First-principles data

GGA-PBEsol run on Ta4Nb3W [P4/mmm], +1.6% strain along the [100] axis, no transverse cell relaxation finished: DOS near EF (about ±0.2 eV) = 1.250 states/eV per atom, E_strained − E_unstrained = 4.059 meV per atom, σ_uniaxial (tensile > 0) = 4.630 GPa
HSE run on InAl3N2P2 [Cmm2] finished: DOS near EF (about ±0.2 eV) = 0.044 states/eV per atom
LDA run on Ru2CoNi2Al3 [R3m] finished: DOS near EF (about ±0.2 eV) = 0.796 states/eV per atom, spin polarization near the Fermi level = -39.70 %, largest single-site spin moment (m_max) = 1.488 μ_B
TM run on Hf4TiAl3 [Fmmm], (001) biaxial strain, ε∥ = +4.5%, ε⊥ = 0 finished: DOS near EF (about ±0.2 eV) = 1.084 states/eV per atom
PBEsol+D3(BJ) run on LaAu2Li2 [I4/mmm], (001) biaxial strain, ε∥ = +1.6%, ε⊥ = 0 finished: DOS near EF (about ±0.2 eV) = 0.463 states/eV per atom, E_strained − E_unstrained = 4.259 meV per atom, average in-plane stress (tensile positive) = 2.229 GPa
PBEsol+SOC run on Mn3Sn [Fm-3m] (remark: not the ground state) finished: DOS near EF (about ±0.2 eV) = 1.230 states/eV per atom, largest single-site spin moment (m_max) = 2.566 μ_B, maximum absolute m_orb over all atomic sites = 0.016 μ_B [experimental value: Mn3Sn (P63/mmc): ordered moment 2.54 μB (single crystal, for Mn, single-crystal neutron diffraction at 300 K)]
GGA-PBEsol run on EuCoZn3 [Pm-3m] finished: DOS near EF (about ±0.2 eV) = 1.105 states/eV per atom, spin polarization near the Fermi level = 61.76 %, largest single-site spin moment (m_max) = 6.566 μ_B
HSEsol run on RhGa2 [P4/mmm] finished: DOS near EF (about ±0.2 eV) = 0.335 states/eV per atom, average electron speed at the Fermi level = 9.378 10⁵ m/s
GGA-PBEsol run on Cu5CoAl4 [P4/mmm] finished: DOS near EF (about ±0.2 eV) = 0.489 states/eV per atom, spin polarization near the Fermi level = -32.03 %, largest single-site spin moment (m_max) = 1.132 μ_B
GGA-PBEsol run on UFeS3 [Cmcm] finished: DOS near EF (about ±0.2 eV) = 1.303 states/eV per atom, spin polarization near the Fermi level = 86.51 %, largest single-site spin moment (m_max) = 1.777 μ_B
MGGAC run on Zr2RuGe2 [P4/mbm], [110] axis strained uniaxially by +1% finished: DOS near EF (about ±0.2 eV) = 0.316 states/eV per atom
HSE03 run on Ba2Au2Zn [C2/m], (001) biaxial strain, ε∥ = +1.6%, ε⊥ = 0 finished: DOS near EF (about ±0.2 eV) = 0.615 states/eV per atom
v2-sregTM run on La4NiPt3Sn2 [Cm], biaxially strained by +1% in the (010) plane finished: DOS near EF (about ±0.2 eV) = 0.678 states/eV per atom
WC run on YFe [P63/mmc] finished: DOS near EF (about ±0.2 eV) = 1.047 states/eV per atom, average electron speed at the Fermi level = 2.892 10⁵ m/s
GGA-PBEsol run on ZrVTi2Si4 [Pmmm] finished: DOS near EF (about ±0.2 eV) = 0.549 states/eV per atom
LDA run on Mn5Co [P-62m] finished: DOS near EF (about ±0.2 eV) = 1.213 states/eV per atom
BLYP run on Au4AgGa [Cmmm] finished: DOS near EF (about ±0.2 eV) = 0.322 states/eV per atom
r²SCAN run on Cu3Sn [P63/mmc] finished: DOS near EF (about ±0.2 eV) = 0.248 states/eV per atom
r²SCAN+SOC run on Au3Pd [I4/mmm], same cell size and shape as Au3Cu finished: DOS near EF (about ±0.2 eV) = 0.299 states/eV per atom
vdW-DF run on Sb3Se4 [R-3m], [11-20] axis strained uniaxially by -1.2% finished: DOS near EF (about ±0.2 eV) = 0.436 states/eV per atom, σ_uniaxial (tensile > 0) = 0.323 GPa
GAM run on Fe3NiSi4 [R3] finished: DOS near EF (about ±0.2 eV) = 0.552 states/eV per atom, spin polarization near the Fermi level = -63.08 %, largest single-site spin moment (m_max) = 0.842 μ_B
rSCAN run on SbSO [I4/mmm] finished: DOS near EF (about ±0.2 eV) = 0.065 states/eV per atom
SCAN+rVV10 run on Ni7Sn [P-6m2] finished: DOS near EF (about ±0.2 eV) = 0.908 states/eV per atom, spin polarization near the Fermi level = -58.84 %, largest single-site spin moment (m_max) = 0.861 μ_B
GGA-PBEsol run on V6GeSn [Pm-3], at 6 GPa finished: DOS near EF (about ±0.2 eV) = 1.503 states/eV per atom
BLYP run on Nb4Zn [Fmmm], on the lattice of Nb4Au finished: DOS near EF (about ±0.2 eV) = 0.977 states/eV per atom
GGA-PBEsol run on wurtzite manganese monotelluride, biaxially strained by +1% in the (10-10) plane (remark: not the ground state) finished: DOS near EF (about ±0.2 eV) = 0.663 states/eV per atom, average electron speed at the Fermi level = 1.273 10⁵ m/s, spin polarization near the Fermi level = -74.01 %, largest single-site spin moment (m_max) = 4.293 μ_B, E_strained − E_unstrained = 0.820 meV per atom, average in-plane stress (tensile positive) = 0.490 GPa [experimental value: unstrained MnTe (P63/mmc): ordered moment 4.35 μB (single crystal, for Mn, single-crystal neutron diffraction at 90 K)]
r²SCAN run on InGaAs2 [R-3m] finished: DOS near EF (about ±0.2 eV) = 0.533 states/eV per atom, average electron speed at the Fermi level = 7.635 10⁵ m/s
MS-PBEl run on ScRuZn5 [P4/mmm], biaxially strained by +1.2% in the (001) plane finished: DOS near EF (about ±0.2 eV) = 0.595 states/eV per atom
GGA-PBEsol run on TaNiGa [Cmcm] finished: DOS near EF (about ±0.2 eV) = 0.430 states/eV per atom
LDA run on ZrNiAs [Cmcm], biaxially strained by -1.6% in the (001) plane finished: DOS near EF (about ±0.2 eV) = 0.713 states/eV per atom
LDA run on Au4In3Sn3 [P3m1] (remark: doubtful) finished: DOS near EF (about ±0.2 eV) = 0.310 states/eV per atom
GGA-PBEsol run on TaCr4Al3 [P4/mmm] finished: DOS near EF (about ±0.2 eV) = 0.684 states/eV per atom, spin polarization near the Fermi level = -1.78 %, Voigt–Reuss–Hill shear modulus = 96.20 GPa, Hill Young's modulus EH = 237.5 GPa, c11 = 255.8 GPa, c12 = 115.4 GPa